{"compound": "AgInBr4", "space_group": "P2_1/c, No. 14", "method": "PET-OMat-S+D3(BJ) (machine-learned potential)", "shear modulus (Hill average) [GPa]": 8.54, "Young's modulus (Hill average) [GPa]": 23.18, "highest zone-centre vibration of the computed cell [cm⁻¹]": 203.2, "Poisson's ratio (Hill average)": 0.357, "longitudinal speed of sound in a polycrystal [km/s]": 2.715, "transverse speed of sound in a polycrystal [km/s]": 1.280}
{"compound": "ordered NbAs0.5P0.5", "space_group": "Cc, No. 9", "system": "neutral native P interstitial (P_i), 32 atoms/cell", "method": "PBEsol", "computed gap between filled and empty levels [eV]": 0.000}
{"compound": "HfCoNiSi2", "space_group": "I-4m2, No. 119", "method": "PBE", "lattice constant a [Å]": 3.737, "lattice constant c [Å]": 9.706}
{"compound": "GeSiO4", "space_group": "I41md", "system": "(110) surface, 6.5 Å film", "method": "PBE+D3", "electron affinity [eV]": 5.55}
{"compound": "Mg2ZnO3", "space_group": "P-3m1, No. 164", "system": "Zn-site Li (Li_Zn), 1 out of 4", "method": "PBEsol", "lattice constant a [Å]": 2.980, "lattice constant c [Å]": 7.286, "mean distance from the doped site to its 6 nearest neighbours [Å]": 2.143, "change in volume per atom [%]": -1.398}
{"compound": "rock salt RbF", "system": "(001) facet, slab thickness = 8.4 Å", "method": "PBEsol+D3(BJ)", "surface energy [J/m2]": 0.43}
{"compound": "Pt6ZnSn", "space_group": "P4/mmm, No. 123", "method": "PBE", "lattice constant a [Å]": 5.646, "lattice constant c [Å]": 4.000}
{"compound": "ordered W0.5Mo0.5Se2", "space_group": "Pmma, No. 51", "system": "ultrathin sheet, 2L", "method": "GLLB-SC", "computed smallest direct gap [eV]": 1.838, "measured": "bulk W0.5Mo0.5Se2 (alloy, P63/mmc): smallest direct gap = 1.56 eV (optical absorption at room temperature)"}
{"compound": "2H-WSSe", "system": "ultrathin sheet, 1-layer slab", "method": "HSE06@PBE", "computed band gap [eV]": 2.28, "measured": "WSSe (P3m1): optical gap = 1.84 eV (film, 1 layer, photoluminescence band centre)"}
{"compound": "InAl2BP4", "space_group": "P3m1, No. 156", "system": "(11-20) facet, slab thickness = 5.6 Å", "method": "PBEsol", "computed smallest direct gap [eV]": 0.370}
{"compound": "Co2GaAs", "space_group": "P2_1, No. 4", "system": "(001) facet, slab thickness = 14.2 Å", "method": "PBEsol", "work function [eV]": 4.59}
{"compound": "ordered Ge0.25Si0.75", "space_group": "P3m1, No. 156", "system": "(11-20) facet, H-passivated thin film, t = 9.6 Å", "method": "PBEsol", "electron affinity [eV]": 3.43}